{"compound": "Pt2S3Se3Zr", "space_group": "P3m1, #156", "method": "vdW-DF", "remark": "doubtful: it includes the strain energy of another functional's geometry", "formation energy [eV per atom]": -0.7}
{"compound": "fcc palladium", "method": "GFN1-xTB (tight binding)", "V/N [Å^3/atom]": 16, "lab value": "volume = 14.75 Å³/atom (diffraction)"}
{"compound": "titanium monofluoride", "space_group": "R-3m, #166", "system": "at p = 6 GPa", "method": "r2SCAN+D3(BJ)", "V/N [Å^3/atom]": 12}
{"compound": "PtAu", "space_group": "P-3m1", "method": "GGA-PBEsol", "ρλ perpendicular to the c-axis [10⁻¹⁶ Ω m²]": 6.220, "product of resistivity and electron mean free path along the c direction [10⁻¹⁶ Ω m²]": 10.28}
{"compound": "Ag3S2Se2V", "space_group": "Cmm2, #35", "method": "GGA-PBEsol", "remark": "doubtful", "static dielectric constant": 7}
{"compound": "ordered AlP0.6As0.4", "space_group": "I-4m2, #119", "method": "PET-OMat-S (machine-learned potential)", "lowest zone-center optical phonon frequency (negative if imaginary) [cm^-1]": 76.98, "mean κ_lat (T = 300 K) [W/mK]": 40.48, "κL perpendicular to c at 300 K [W/mK]": 48.45, "directionally averaged lattice thermal conductivity at 300 K without isotope scattering [W/mK]": 40.48}
{"compound": "In2LaNiSi", "space_group": "Imm2, #44", "method": "HSE", "V/N [Å^3/atom]": 21}
{"compound": "Be2Cd3Se5", "space_group": "R3m, #160", "method": "HSE", "formation energy [eV per atom]": -0.7}
{"compound": "Ru2WZn", "space_group": "Fm-3m, #225", "system": "at p = 5 GPa", "method": "WC", "density of states within about 0.2 eV of the Fermi energy [states/eV per atom]": 0.155, "⟨vF⟩ [10⁵ m/s]": 5.232}
{"compound": "Cl3NaZn", "space_group": "R-3, #148", "system": "at the lattice parameters of NaMnCl3", "method": "r²SCAN", "lowest zone-center optical phonon frequency (negative if imaginary) [cm^-1]": 64.27}
{"compound": "Al5Bi2PSb2", "space_group": "Imm2, #44", "method": "TPSS", "remark": "doubtful: it includes the strain energy of another functional's geometry", "formation energy [eV per atom]": -0.1}
{"compound": "Br6LuRb3", "space_group": "R-3, #148", "method": "GGA-PBEsol", "stiffness matrix element C44 [GPa]": 4.24, "highest Γ-point phonon frequency of the simulation cell [cm^-1]": 164.9, "ν (Hill average)": 0.350, "aggregate compressional wave velocity VP [km/s]": 2.142, "vt (polycrystal) [km/s]": 1.030, "Debye temperature derived from elastic moduli [K]": 101.5}